Within PBEsol, Y2MoO2 (I4/mmm) (remark: not the ground state; without LO-TO splitting) is found to have a highest zone-center phonon of 524 cm-1.
Within PBEsol, Be₂MgHgSe₄ (I4̄) (remark: without LO-TO splitting) is found to have a highest zone-center phonon of 508 cm-1.
MgCd₃S₃Se (P3m1) (at a pressure of 1 GPa) was studied in HSE06 (remark: without LO-TO splitting), where its highest zone-center phonon equals 329 cm-1.
SrCaPt₂Ga (Imm2) (ε_biax = -0.5% in the (010) plane) was studied in r2SCAN (remark: without LO-TO splitting), where its highest zone-center phonon equals 216 cm-1.
SrNiSeO₆ (P312) was studied in SG4 (remark: without LO-TO splitting), where its highest zone-center phonon equals 698 cm-1.
BaSr₃H₄P₄ (Imm2) was studied in PET-MAD-S 1.6 (machine-learned potential) (remark: without LO-TO splitting), where its highest zone-center phonon equals 2503 cm-1.
Within GFN1-xTB (tight binding), TiO (P-6m2) (remark: without LO-TO splitting) is found to have a highest zone-center phonon of 367 cm-1.
SrZn₃Al₄ (P4/mmm) was studied in PBEsol (remark: without LO-TO splitting), where its highest zone-center phonon equals 286 cm-1.
Within PBEsol, Ru2NiAl3 (P-3m1) (at 5 GPa) (remark: without LO-TO splitting) is found to have a highest zone-center phonon of 377 cm-1.
Ra2ZnTeO6 (Fm-3m) was studied in HSE06 (remark: without LO-TO splitting), where its highest zone-center phonon equals 695 cm-1.
Within PBEsol, Y₃Si₂ (P4/mbm) (remark: without LO-TO splitting) is found to have a highest zone-center phonon of 334 cm-1.
HfAl₅ (Cmmm) (+2% [001] uniaxial strain) was studied in PBEsol (remark: without LO-TO splitting), where its highest zone-center phonon equals 313 cm-1.
Mg₃Te₂S (Cc) (ε_biax = +0.75% in the (001) plane) was studied in r2SCAN (remark: without LO-TO splitting), where its highest zone-center phonon equals 312 cm-1.
Within PET-OMat-S (machine-learned potential), HfZrInAl (P4mm) (remark: without LO-TO splitting) is found to have a highest zone-center phonon of 299 cm-1.
Ag2MgSiO4 (I-42m) was studied in PBEsol (remark: without LO-TO splitting), where its highest zone-center phonon equals 851 cm-1.
Within PBEsol, NbS (P6̄m2) (remark: without LO-TO splitting) is found to have a highest zone-center phonon of 374 cm-1.
AsSeO (I4/mmm) was studied in MACE-MPA-0 (machine-learned potential) (remark: without LO-TO splitting), where its highest zone-center phonon equals 394 cm-1.
Within PBEsol, CsGeBr3 (Pnma) (remark: without LO-TO splitting) is found to have a highest zone-center phonon of 197 cm-1. In experiments on CsGeBr3 (R3m), the highest zone-centre phonon is 160 cm⁻¹ (powder, unpolarised Raman).
RbLiNa₂SeS (Imm2) was studied in PBEsol (remark: without LO-TO splitting), where its highest zone-center phonon equals 339 cm-1.
CoAuP (P4/nmm) was studied in r2SCAN (remark: without LO-TO splitting), where its highest zone-center phonon equals 376 cm-1.
MgCd₄O₅ (I4/m) (ε_biax = +2% in the (100) plane) was studied in r2SCAN (remark: without LO-TO splitting), where its highest zone-center phonon equals 457 cm-1.
Within r2SCAN, NaMg₂AlTe₄ (I4̄2m) (at a pressure of 1.5 GPa) (remark: doubtful: it relaxed to a cell whose proportions differ from the given one's by over 8%; without LO-TO splitting) is found to have a highest zone-center phonon of 325 cm-1.
Within PBEsol, tetragonal scheelite BiVO₄ (I4₁/a) (remark: without LO-TO splitting) is found to have a highest zone-center phonon of 809 cm-1. In experiments on BiVO4 (monoclinic, C2/c), the highest zone-centre phonon is 825 cm⁻¹ (powder, Raman spectroscopy).
Within PET-MAD-S 1.6 (machine-learned potential), HfAlC2 (P4/mmm) (-1.2% uniaxial strain along [001]) (remark: without LO-TO splitting) is found to have a highest zone-center phonon of 747 cm-1.